Fe1 O12 Ti5 (F222, no. 22) / r2SCAN+U / total magnetic moment per atom 0.0 μB per atom
Mg3 O6 W1 (R-3, no. 148), treated as non-magnetic / r²SCAN / volume 11 Å^3/atom
N4 Si1 W1 Zn1 (Pna21, no. 33) / r²SCAN / volume 13 Å^3/atom
MgPdCu (Ama2) / r²SCAN / crystallographic density D_x 7.52 g/cm³ / signed distance to the hull of all other phases (positive above) 19 meV/atom / cohesive energy per atom 3.69 eV per atom / density of states at the Fermi level 0.28 per eV per atom
As1 Mn1 Na1 (P4/nmm, no. 129) / r2SCAN+rVV10 / largest atomic magnetic moment 3.93 Bohr magnetons / saturation magnetisation μ_0M_s 0.00 T / magnetic energy difference ΔE = E_other − E_FM (lowest-energy other order) -474 meV per magnetic atom [expt.: ordered moment 4.01 μB (for Mn, at 14 K, by neutron diffraction)]
Lu2 O5 Zn2 (C2/c, no. 15) / r²SCAN / volume 13 Å^3/atom
Mo2MnAl2B2 (Cmmm) / r²SCAN / compression modulus 190 GPa
rhombohedral nickel subselenide / r²SCAN / formation energy from the elements -0.3 eV per atom [expt.: formation enthalpy -179.5 kJ/mol (298.15 K, direct reaction calorimetry)]